With rev-vdW-DF2, we obtain for F* on Mo(110) (fluorine coverage of 1.8 nm⁻², most stable position) a lowest of the three F normal-mode frequencies in a rigid host of 173 1/cm, a F local vibrational mode (LVM) frequency, middle of three, host frozen of 208 1/cm and a frozen-host frequency of the hardest of the three vibrational modes of the fluorine atom of 355 1/cm.

Calculations on a surface O atom (bonded to Si, and to Ta of the adsorbate; 0.1 Å above the adsorbate-free surface's top heavy atom) beside reacted Ta(NtBu)(NMe2)3 (turned into C10H29N4Ta (with H2 from the slab, on O)) on (101) surface of α-cristobalite SiO2 with a single-silanol density of 4.9 nm⁻² (surface coverage 0.61 nm⁻²) with PBEsol ΔSCF on r2SCAN+rVV10 geometries (remark: its lab check passed, but had no case like this; other products may be lower) yield an O 1s BE (vs. E_vac of the adsorbate-free surface, one-point calibration to experiment) of 536.74 eV and a ΔBE(O 1s) vs. the substrate peak of -1.20 eV.

With r2SCAN+rVV10, we obtain for the reaction H(surface) + HI(g) → I(surface) + H2(g) on H-passivated Si(111) (one H per top Si atom) in which 7.8 H/nm² have been swapped for I (1.15 nm² surface cell) (remark: this method missed its lab check on metals) a mean reaction energy between zero coverage and this coverage of -0.68 eV and a mean energy change of the reaction on going from 5.2 nm⁻² to this coverage of -0.34 eV.

Calculations on the gas-phase dissociation MoOCl(NEtMe) → MoOCl + NEtMe with r2SCAN-D4//ωB97X-D3(BJ) (remark: not checked against measurements; a ground state's spin is unsure) yield a bond dissociation energy at 0 K of 3.28 eV.

Calculations on the bcc Mo(110) / Ti-terminated Mn5Si3-type Ti5Si3(10-10) junction (listed from the bottom up, matched at 11:2 surface cells, strained by up to 1.1%, each crystal's close-packed rows turned from the last one's by 8°) with r2SCAN + Landauer transport (remark: this method missed its lab check on sharp joins of pure metals; an idealized interface) yield an ASR (area-specific resistance) of 3.14 fΩ m², a mean reflection coefficient for electrons arriving from the bottom Mo layer of 83.8 %, a mean R for electrons entering the interface from the upper Ti5Si3 of 33.8 % and an areal Landauer conductance of 0.1875 ×10¹⁵ S/m².

With HISS, we obtain for interstitial O in amorphous In-Ga oxide (In:Ga = 1:2) (at a site where it rests at charge 0 as a peroxide ion, with O bonded to Ga at 1.95 Å, In at 2.36 Å, and O bonded to Ga at 1.91 Å, In at 2.17 Å) (remark: a learned potential made the glass; not checked against measurements, and a related check on crystals missed; one site in one model; includes a lasting rearrangement of the glass) a charge-state transition level (2-/0) under the CBM of 1.76 eV and a charge-state transition level (2-/0) referenced to the VBM of 2.02 eV.

Calculations on the gas-phase reaction Zr(vinyl)Cl3 → ZrCl3 + vinyl with a collision-limit estimate on ωB97M-V//PBE0-D3(BJ) (remark: not checked against measurements) yield an upper-bound log10 k(p→∞) at 200 °C, with k in s⁻¹ of -17.8, an upper-bound log10 k(p→∞) at 300 °C, with k in s⁻¹ of -11.5 and an upper-bound log10 k(p→∞) at 400 °C, with k in s⁻¹ of -7.1.

Calculations on a sodium-on-gallium substitution in β-gallium oxide (1×10²⁰ defects per cm³ on octahedral gallium sites, each of charge -2, ignoring scattering by free electrons and holes) with r2SCAN + T-matrix and Boltzmann transport (remark: this method missed its lab check on dopants that give free carriers; the defect's scattering is probably a little low; the longest shear waves are probably too slow) yield an average phonon-defect scattering rate at 1 THz due to force-constant changes only of 0.31 ns⁻¹.

With RPBE on rescaled PBEsol geometries, we obtain for the A step (close-packed, with a square microfacet) on the (111) surface of Al3Sc (L12 structure, unreconstructed, one layer high, from the vicinal (112) surface with terraces 6.7 Å wide, lowest-energy edge termination in PBEsol at midway chemical potentials, whose least coordinated atom is Sc with 7 neighbours, with 0.33 more Sc atoms per period than the crystal and its terraces would have) (remark: such dipoles came out smaller than the few measured ones) a step dipole per period along the edge (positive values lower the work function) of 0.528 D.

With r2SCAN+rVV10, we obtain for one Co atom on free-standing graphene with a single C vacancy (where it lands) a Bader charge on the Co atom of 0.64 e, a Hirshfeld spin population of Co, N↑ − N↓ of 0.45 μ_B, a total magnetization of 1 μ_B and a minimum Co–C separation of 1.75 angstrom.

Calculations on a polar Pca2_1 Hf0.5Zr0.5O2(001) slab between the (110) faces of two molybdenum electrodes shorted together (8 cation planes thick, ordered alloy, bcc Mo strained to fit the film, abrupt single-domain model, polarization counted from cubic fluorite, with Nb in place of all the outermost cations and 1/2 O added for each outermost cation at its top interface, polarized toward the top interface) with TASK on r2SCAN+rVV10 geometries (remark: not checked against measurements) yield a ΔΦBn (top interface, vs. stoichiometric interface) of 0.29 eV.

With DFT-HSE06, we obtain for a tungsten-on-indium substitution complexed with the zinc vacancy in IGZO (InGaZnO4) in P2/m, #10 (cation-ordered cell, minimum-energy defect configuration for every charge state) (remark: not checked against measurements) a charge-state transition level (0/+) referenced to the VBM of 2.78 eV, a pressure coefficient of the (+1/0) transition level relative to the valence band maximum of -5 meV/GPa and a pressure derivative of the (+1/0) level depth below the conduction-band minimum of 29 meV/GPa.

With HISS, we obtain for a tin-on-hafnium substitution complexed with the oxygen vacancy in monoclinic hafnium oxide in P2_1/c, #14 (O site type: 3 × Hf at mean 2.08 Å, spin polarization 0 μB at q = +2 and 1 μB at q = +1, metastable minimum used for q = +2) (remark: one charge is never the lowest (negative U); the host also self-traps holes; such barriers missed their lab check, and real ones can be far lower) a classical thermal barrier for hole capture from the 1D configuration-coordinate model, starting charge state +1 of 0.98 eV and a Marcus barrier height for hole trapping at the defect with charge +1 of 0.80 eV.

Calculations on a Cl atom (bonded to Si) of intact adsorbed Si(nPr)Cl3 on amorphous Al2O3 with 7.2 OH per nm² (coverage 0.90 per nm²) with r2SCAN on r2SCAN+rVV10 geometries (remark: one small patch, and a learned potential made the glass; the surface is metastable, as it has a lower form; at best metastable, as a reacted form is lower; a bond of the surface opens) yield a Bader effective charge of chlorine in the ground state of -0.75 e, a QTAIM charge of Cl in the presence of the core hole, including the hole's charge of 0.01 e and an adsorbate's uptake of Bader electrons in response to core ionisation (overstates the charge transfer) of 0.09.

Calculations on a Ga atom (bonded to 5 O at 1.86 to 2.12 Å) in a-InGaZnO (In:Ga:Zn = 2:3:1) (melt-quench model no. 1, without defects) with HSE06 on r2SCAN geometries (remark: such values missed their lab check; a learned potential made the glass) yield a ⁷¹Ga C_Q of 10.1 MHz.

Calculations on solid W(C5H5)(CF3)(CO)3 (CF3 has SMILES F[C-](F)F) (molecular crystal, space group P1, 1 formula unit per primitive cell, hypothetical packing copied from the Mo analogue) with r2SCAN+rVV10//rev-vdW-DF2 (remark: the same calculation in rev-vdW-DF2 missed its lab check on differences between like compounds; melting and decomposition are ignored) yield a log10(p_vap/Pa) at 25 °C of -2.5, a log10(p_vap/Pa) at 50 °C of -1.1, a log10(p_vap/Pa) at 100 °C of 1.1, a log10(p_vap/Pa) at 150 °C of 2.8 and a temperature for a sublimation pressure of 1 Torr of 401 K.

With PBE0-D3(BJ)//ωB97X-D3(BJ), we obtain for the gas-phase ion-pair formation e⁻ + nBu → CH3CH2CH2CH⁺ (rearranged) + H⁻ + e⁻ (parent molecule: butyl radical) (remark: not checked against measurements) a thermochemical onset at 0 K of 10.12 eV.

With r2SCAN-D4/SMD//B3LYP-D4 with 12 explicit outer waters, we obtain for the aqueous equilibrium [Cu(H2O)6]²⁺ + C2H4NO2⁻ ⇌ [Cu(C2H4NO2)(H2O)3]⁺ + 3 H2O (ligand, in any protonation state: acetohydroxamate) (remark: the same calculation in ωB97M-V/SMD missed its lab check; the method's mean absolute error on like measurements is 1.9 log units) a log10 of the stability constant at 25 °C of 10.8.

With DFT-HSE06, we obtain for interstitial O in amorphous In-Ga-Zn oxide (In:Ga:Zn = 5:1:6) (at a site where it rests at charge 0 as a peroxide ion, with O bonded to In at 2.20 Å, In at 2.28 Å, In at 2.55 Å, and O bonded to In at 2.23 Å, In at 2.28 Å, Zn at 2.40 Å, Fermi level at the conduction band minimum, against ½O2) (remark: a learned potential made the glass; not checked against measurements, and a related check on crystals missed; a single hole may be bound too weakly; one site in one model) a ΔEf (charge -1) of 0.82 eV.

Calculations on an O atom (bonded to 2 Ga and 1 Zn; to 1 In, 2 Ga and 1 Zn without the defect; 3.73 Å from the defect) at an O vacancy (charge 0; the missing O was bonded to 2 In and 1 Ga; nearest metals In at 1.6 Å, In at 1.8 Å, Ga at 2.8 Å, In at 3.2 Å and In at 3.9 Å) in a-InGaZnO (In:Ga:Zn = 4:1:1) with LAK on r2SCAN geometries (remark: such values missed their lab check; a learned potential made the glass; includes a lasting rearrangement of the glass) yield a ¹⁷O quadrupole coupling constant (C_Q) of 4.32 MHz.

Calculations on the gas-phase ion-pair formation e⁻ + BF3(py) → BF2(py)⁺ + F⁻ + e⁻ (py: pyridine) with ωB97M-V//ωB97X-D3(BJ) (remark: not checked against measurements) yield a thermochemical onset at 0 K of 8.37 eV.

Calculations on a freestanding 2.24-nm-thick (110)-oriented thin film of tungsten (W) in Im-3m, #229 (10 monolayers) with PBEsol on rescaled r2SCAN geometries yield a Fermi-level DOS per atom of 0.570 states/(eV atom).

Experimentally, La2 Sn1 Zn5 (Cmcm) has a = 4.551, b = 16.753, c = 9.134 Å (200 K, diffraction, on the paper's own axes). With DFT-r2SCAN, we obtain for La2 Sn1 Zn5 in Cmcm, #63 (setting with a shortest and b longest) an a of 4.541 angstrom, a b-axis length of 16.722 angstrom and a c of 9.101 angstrom.

Calculations on the H interstitial near the interfaces of a Hf0.5Zr0.5O2/SiO2/Si(001) gate stack (2.8 Å into the amorphous SiO2 from interface 3, the second interface of SiO2 with Hf0.5Zr0.5O2, bonded to 1 O at charge +1, bonded to 1 Hf at charge -1) with HISS (remark: one site in one model; shallow levels aren't counted) yield an energetically favored charge state with EF at the VBM of silicon of 1 e and a q(EF = EC), Si of -1 e.